First-principles data

Task: estimate the MS2 result for Ba2 C1 Li2 S1 (P-6m2, no. 187).
Answer: calculated E_g (direct) 0.756 eV

Task: estimate the r²SCAN result for the C4 Co1 Sc3(100) surface (Immm, no. 71) (8.5 Å thick layer).
Answer: E_vac − E_F 3.98 eV

Q: What does r2SCAN0 give for the (110) surface of YPaO4 (I41/amd) (7.5 Å film)?
A: The ionisation energy is 6.38 eV.

Task: estimate the GGA-PBEsol result for the C3 Si5(010) surface (Cm, no. 8) (8.0 Å thick layer) (remark: doubtful: the cells may differ in a second way, such as a distortion that only some of them made, so their differences needn't come from the stated change).
Answer: E_vac − E_F 4.61 eV

Q: What does GGA-PBEsol give for Zn on the Fe site (12-fold site) in Fe2As (diiron arsenide) (P4/nmm, no. 129) (1 in every 16 substituted)?
A: The substitutional energy is 1.11 eV.

Q: What does GGA-PBEsol give for the (010) surface of Mg2Cu (Fddd) (8.9 Å film)?
A: The calculated band gap is 0.00 eV.
Experimentally, bulk Mg2Cu (Fddd) has a band gap of 0 eV (metallic, no gap).

Task: estimate the GGA-PBE result for the (100) surface of TiO2-II (Pbcn) (6.9 Å film).
Answer: surface energy 1.06 J m-2
Measurements on TiO2 (rutile, P42/mnm) find a mean surface energy of 2.2 J/m² (anhydrous surface).

Task: estimate the r²SCAN result for the (010) surface of Ti2CoCu (P21/m) (4.5 Å film).
Answer: electronic DOS in a window of about ±0.2 eV centered on the Fermi energy 1.127 states/eV per atom

Task: estimate the r²SCAN result for the (110) surface of 3C-SiC (F-43m) (10.8 Å film, hydrogen-capped).
Answer: ionisation energy 5.28 eV

Q: What does DFT-LDA give for a neutral P monovacancy in ordered AlP0.25As0.75 (Pmm2, no. 25) (supercell size: 32 atoms) (remark: doubtful: the moment doesn't fit the electron count, so bands are partly filled on this k-mesh)?
A: The M_tot per cell is 0.659 μ_B and the largest single-site spin moment (m_max) is 0.148 μ_B.

Q: What does PET-OMat-S (machine-learned potential) give for H8 Hf1 V2 Zr1 (R-3m, no. 166)?
A: The E_f is -0.34 eV/atom.

Q: What does SevenNet-0 (machine-learned potential) give for ZnAl2O4 (zinc aluminate) (Cmcm, no. 63)?
A: The V/N is 9.0 Å³ per atom.
Experiment gives ZnAl2O4 (Fd-3m) a volume of 9.46 Å³/atom (diffraction).

Task: estimate the DFT-LDA result for a two-dimensional (2D) nanosheet of InSe (indium monoselenide) (R3m, no. 160) (3-layer slab).
Answer: effective mass of electrons 0.13 mₑ

Task: estimate the PET-OMat-S (machine-learned potential) result for Se4 Sn1 Ti1 (Imma, no. 74).
Answer: Hill-averaged shear modulus G_H 18.35 GPa, Young's modulus (Voigt–Reuss–Hill average) 46.29 GPa, Poisson's ratio (Voigt–Reuss–Hill average) 0.261, polycrystalline P-wave velocity 3.305 km/s, polycrystalline shear wave velocity 1.880 km/s and Debye temperature derived from elastic moduli 210.8 K

Q: What does DFT-LDA give for a neutral Se monovacancy in 2H-molybdenum diselenide (24-site supercell, μ_Mo at the Mo-rich limit)?
A: The energy of formation is 2.22 eV.

Task: estimate the r2SCAN+D3(BJ) result for a two-dimensional (2D) nanosheet of Mg1 O4 Sn3 (I4mm, no. 107) (layer count 1).
Answer: E_f -1.60 eV/atom

Q: What does vdW-DF give for Mg3CdO4 (C2/m)?
A: The calculated band gap is 2.32 eV.

Q: What does HSEsol give for ordered AlP0.2As0.8 (R3m, no. 160)?
A: The calculated largest eigenvalue gap in the neighborhood of the Fermi level is 2.029 eV and the calculated energy gap between occupied and unoccupied states is 2.029 eV.

Q: What does GGA-PBEsol give for the (11-20) surface of CSi3 (P3m1) (10.1 Å film)?
A: The mean nearest-neighbor separation is 2.000 Å, the film thickness (nucleus to nucleus) is 9.958 Å and the shortest interatomic distance d_min is 1.828 Å.

Task: estimate the PBE0@PBE result for the (110) surface of Ta2O5 (tantala) (Cmmm, no. 65) (11.0 Å thick layer).
Answer: electron affinity (EA) 3.10 eV
In experiments on Ta2O5 (phase not stated), the electron affinity is 3.2 eV.

Q: What does GGA-PBE give for the 211 MAX phase Nb2AlC(10-10) surface (13.5 Å thick layer)?
A: The electronic DOS in a window of about ±0.2 eV centered on the Fermi energy is 0.552 states/eV per atom.

Task: estimate the SevenNet-0 (machine-learned potential) result for AlInO3 (R3c).
Answer: E_f -2.25 eV/atom

Q: What does PET-MAD-S 1.6 (machine-learned potential) give for ordered Zr0.5Ti0.5 (P-3m1, no. 164)?
A: The E_f is 0.06 eV/atom.

Q: What does DFT-LDA give for Nb1 S4 Se2 Ta1 W1 (Cm, no. 8) (remark: doubtful: the average over energy may be far from the value at the Fermi level itself, and can even change the other way)?
A: The electronic DOS in a window of about ±0.4 eV centered on the Fermi energy is 0.417 states/eV per atom.